Computed values

Calculations on Ag2BaMgP2O8 (P-3m1) with HSE06@PBE yield a calculated bandgap of 4.0 eV.
With HSEsol, we obtain for In2O (Pn-3m) a calculated bandgap of 0.0 eV.
When unstrained GeSe (Pnma) is measured, the band gap is 1.2 eV (optical). Calculations on orthorhombic GeSe (uniaxial strain ∥ [001]: -4.5%, transverse dimensions constant) with GW (G₀W₀@PBEsol) yield a calculated bandgap of 0.3 eV.
When NaCl (Fm-3m) is measured, the band gap is 9.0 eV. Calculations on NaCl with GW (G₀W₀@PBE) yield a calculated bandgap of 8.0 eV.
In experiments on MgSiO3 (enstatite, Pbca), the band gap is 8.8 eV (300 K, normal-incidence specular reflectance). Calculations on akimotoite (MgSiO3) with HSEsol yield a calculated bandgap of 8.0 eV.
With PBE0@PBE, we obtain for SnHfO4 (Cmmm) (on the lattice of SnGeO4) a calculated bandgap of 5.7 eV.
Calculations on TiVGe2Si2 (C2) (+3.6% shear, axes [010] and [100]) with PBEsol yield a calculated bandgap of 0.0 eV.
Calculations on ZrRuCo5Ge6 (Cmm2) ((010) biaxial strain, ε_∥ = +3%, ε_⊥ = 0) with PBE yield a calculated bandgap of 0.0 eV.
With PBEsol, we obtain for Li2CuTeS3I (Cm) (ε_biax = +1% in the (010) plane) a calculated bandgap of 1.0 eV.
With mBJ, we obtain for Sn2AlTaO6 (P4/mmm) a calculated bandgap of 1.7 eV.
In the lab, LiBr (NaCl structure, Fm-3m) shows a band gap of 7.95 eV. Calculations on LiBr (P63/mmc) with GLLB-SC yield a calculated bandgap of 8.3 eV.
Calculations on WMoN2 (P3m1) (-1.5% biaxial strain in the (10-10) plane) with LDA yield a calculated bandgap of 0.0 eV.
With PBE, we obtain for B2Al3N5 (R3m) a calculated bandgap of 3.1 eV.
Calculations on Ag2In2PF (P4mm) (at 10 GPa) with r2SCAN yield a calculated bandgap of 0.0 eV.
With PW91, we obtain for WMoSi4 (C2/m) (-1% biaxial strain in the (001) plane) a calculated bandgap of 0.0 eV.
As measured, CdZnSe2 (alloy, F-43m) has a band gap of 2.1 eV (experimental value quoted from Adachi's 2009 compilation). Calculations on CdZnSe2 (P3m1) with PBEsol yield a calculated bandgap of 0.6 eV.
Calculations on Y2ScInN4 (Cm) with PBE0+D3(BJ)-ATM yield a calculated bandgap of 2.7 eV.
With AM05, we obtain for BaSr2Sn3O9 (P4/mmm) a calculated bandgap of 0.6 eV.
Calculations on Y4PS3 (Pm-3m) with PBEsol yield a calculated bandgap of 0.0 eV.
With LDA, we obtain for NbTaSi2 (Pmmm) a calculated bandgap of 0.0 eV.
Calculations on CdZn3S2Se2 (P3m1) (-2.4% [1-100] uniaxial strain) with AM05 yield a calculated bandgap of 0.6 eV.
With PW91, we obtain for TaNbC2 (P-6m2) ((0001) biaxial strain, ε_∥ = -2.4%, ε_⊥ = 0) a calculated bandgap of 0.0 eV.
Calculations on a two-dimensional crystal of NbOBrI with PBE0@PBE yield a calculated bandgap of 2.3 eV.
In experiments on Si0.5Ge0.5 (alloy, amorphous), the optical gap is 1.43 eV (film, hydrogenated a-Si,Ge:H, about 50 at.% Ge, magnetron sputtered, Tauc plot). With PBEsol, we obtain for SiGe (I-4m2) a calculated bandgap of 0.4 eV.